MnFe2GaN (C2/m)
functional: DFT-r2SCAN
volume: 11.5 Å³/atom

Mn$_2$CeGeN (Cmcm)
functional: DFT-r2SCAN
volume: 16.2 Å³/atom

Ba2MgAg3Sb4 (P-4m2)
functional: r²SCAN+rVV10
volume: 27.4 Å³/atom

intermetallic NbFePt$_6$ (P4/mmm)
functional: DFT-r2SCAN
volume: 15.2 Å³/atom

C$_2$H$_6$N$_2$O (P2$_1$/c)
functional: r²SCAN+rVV10
volume: 7.7 Å³/atom
experiment: volume 8.90 Å³/atom (223 K, diffraction)

intermetallic TiCrIrGa (F$\bar{4}$3m)
functional: DFT-r2SCAN
volume: 14.1 Å³/atom

PdCuSbS$_3$ (P2$_1$2$_1$2$_1$)
functional: DFT-r2SCAN
volume: 20.1 Å³/atom

PdBa$_2$SbO$_6$ (Fm$\bar{3}$m)
functional: DFT-r2SCAN
volume: 13.8 Å³/atom

PrHIBr (P$\bar{3}$m1)
functional: r²SCAN+rVV10
volume: 26.7 Å³/atom

Tl2PbMgO6 (R3)
functional: DFT-r2SCAN
volume: 13.1 Å³/atom

C$_{11}$H$_{17}$N$_5$O$_5$ (C2)
functional: r²SCAN+rVV10
volume: 8.4 Å³/atom

Rb2YBiO4 (P2/m)
functional: DFT-r2SCAN
volume: 17.8 Å³/atom